Simulation summary

ordered YSc$_{0.5}$In$_{0.5}$N$_{2}$ (Cm, monoclinic) by PBE => computed E$_{g}$ 0.96 eV
Y2GaAlN4 (Cm) by PET-OMat-S (machine-learned potential) => enthalpy of formation -1.08 eV atom⁻¹
ordered Zn$_{0.5}$Mg$_{0.5}$O (P4/nmm, tetragonal) by PBE (remark: doubtful) => relative permittivity ε$_{r}$ (electronic contribution, averaged over directions) 3.219, directionally averaged long-wavelength refractive index 1.794
wurtzite gallium monophosphide by PET-OMAD-S (machine-learned potential) => bulk modulus B$_{0}$ 77 GPa [measured: GaP (zincblende, F-43m): bulk modulus 88.7 GPa]
Na$_{2}$NCl (P-6m2, hexagonal) by PET-MAD-S 1.6 (machine-learned potential) => lowest zone-center optical phonon frequency (negative if imaginary) 54.31 cm-1
rock salt cadmium(II) selenide, Pnma symmetry before optimization by SevenNet-0 (machine-learned potential) => energy difference ΔE vs. the rock salt (B1) structure 0.00 meV/atom
HgSbSe2 (R-3m) by PBEsol => electronic DOS in a window of about ±0.2 eV centered on the Fermi energy 0.478 states/eV per atom, average Fermi velocity 7.384 10⁵ m/s
K5AgS3 (P-62m) by LDA (remark: doubtful: the cell is unstable against strain in DFT) => C$_{11}$ 36.14 GPa, C$_{12}$ 34.81 GPa, C$_{13}$ -0.60 GPa, C$_{33}$ 29.62 GPa, C$_{44}$ -14.58 GPa
ordered Ba$_{0.5}$Sr$_{0.5}$TiO$_{3}$ (P4/mmm, tetragonal) by MACE-MPA-0 (machine-learned potential) => enthalpy of formation -3.26 eV atom⁻¹
niobium molybdenum rhenium sulfide (NbMo2ReS8), two-dimensional (2D) nanosheet, isotropic in-plane strain of +2% by PBE => computed E$_{g}$ 0.67 eV
GeSe (germanium(II) selenide), ultrathin sheet by PBE (remark: without LO-TO splitting) => highest-frequency Γ mode without LO–TO splitting 232 cm-1
ordered Hg$_{0.5}$Mg$_{0.5}$Se$_{0.5}$Te$_{0.5}$ (R3m, rhombohedral) by WC (remark: doubtful: the gap is so narrow that the bands may be inverted) => electron effective mass m* 0.03 m_0
ordered Ga$_{0.5}$Al$_{0.5}$Sb (P3m1, trigonal), uniaxial [1-100] strain of +1.5% by HSE06@PBE => computed E$_{g}$ 0.68 eV
rock salt scandium monoarsenide (Fm-3m, cubic) by PBE => DOS at the Fermi level 0.132 states/eV per atom
Fe5Co4Ni (P4/mmm), +1% biaxial strain in the (001) plane by RPBE => net spin moment 2.15 μB/atom [measured: unstrained Fe5Co4Ni (alloy, Im-3m): saturation moment per atom 2.126 μB (300 K, VSM saturation at room temperature)]
Ta$_{2}$W$_{2}$C$_{3}$N (Fmm2, orthorhombic) by PBE => electronic DOS in a window of about ±0.2 eV centered on the Fermi energy 0.382 states/eV per atom
2H-gallium monoarsenide, +1.5% equibiaxial strain in (0001) by PBEsol => lowest zone-center optical phonon frequency (negative if imaginary) 53.30 cm-1
AlPb$_{2}$TaO$_{6}$ (Amm2, orthorhombic) by r2SCAN+rVV10 => computed direct gap E$_{g}$,dir 1.890 eV
Li2AgIn (Fm-3m) by rVV10 => electronic DOS in a window of about ±0.2 eV centered on the Fermi energy 0.324 states/eV per atom, average Fermi velocity 10.57 10⁵ m/s, VRH shear modulus G 17.40 GPa, polycrystalline Young's modulus (Hill) 45.24 GPa, C$_{11}$ 45.98 GPa, C$_{12}$ 33.51 GPa
ScInGa2O6 (P-3m1) by PBE => θ$_{D}$ from elastic constants 542.4 K
Cd3Se2Te (P63mc) by PBE0@PBE => computed E$_{g}$ 1.53 eV
Ge2In2S5, sheet by PBEsol => electron affinity (EA) 5.31 eV
Cr2AlNbSe6 (R3) by rSCAN => electronic DOS in a window of about ±0.2 eV centered on the Fermi energy 0.249 states/eV per atom, spin polarization around the Fermi energy -95.98 %, maximum site-projected spin moment 2.892 μB
Sn$_{5}$C$_{3}$ (Cm, monoclinic) by PBEsol => enthalpy of formation 0.91 eV atom⁻¹
2H-copper indium oxide, +3.6% equibiaxial strain in (0001) by PBE+D3(BJ) (remark: without LO-TO splitting) => highest-frequency Γ mode without LO–TO splitting 688 cm-1 [measured: unstrained CuInO2 (3-layer polytype, R-3m): highest zone-centre phonon 678 cm⁻¹ (powder, Raman)]
LiBiI$_{4}$ (Imma, orthorhombic), -0.5% equibiaxial strain in (001) by r²SCAN => maximum first-shell Bi–neighbour separation r$_{max}$ 3.118 Å, out-of-plane strain normal to (001) 0.463 %
SiC (carborundum) (Imm2, orthorhombic) by PET-OMAD-S (machine-learned potential) => volume per atom 10.6 Å³ per atom [measured: SiC (R3m): volume 10.33 Å³/atom (diffraction)]
Mg2CdCuO4 (P4mm) by rev-vdW-DF2 => enthalpy of formation -1.61 eV atom⁻¹
Ti2CGe MAX phase (P63/mmc), +1% uniaxial strain along [0001] by PBEsol => volume per atom 13.1 Å³ per atom
ReMoO$_{6}$ (P4/mmm, tetragonal), +1% equibiaxial strain in (001) by LDA => unit-cell edge length a 5.346 Å, c-axis lattice parameter 3.734 Å, volumetric mass density 5.885 g/cc, ⟨d$_{NN}$⟩ 1.866 Å, out-of-plane strain normal to (001) -0.148 %
MnCu$_{3}$ (Cmmm, orthorhombic) by PBEsol (remark: not the ground state) => enthalpy of formation 0.17 eV atom⁻¹
ordered InAs$_{0.25}$Sb$_{0.75}$ (Amm2, orthorhombic) by PBEsol => volumetric mass density 5.662 g/cc, ⟨d$_{NN}$⟩ 2.734 Å, unit-cell edge length a 4.534 Å, b-axis length 9.072 Å, c-axis lattice parameter 12.83 Å, mean distance d$_{avg}$ of the 4 nearest atoms from the In site 2.778 Å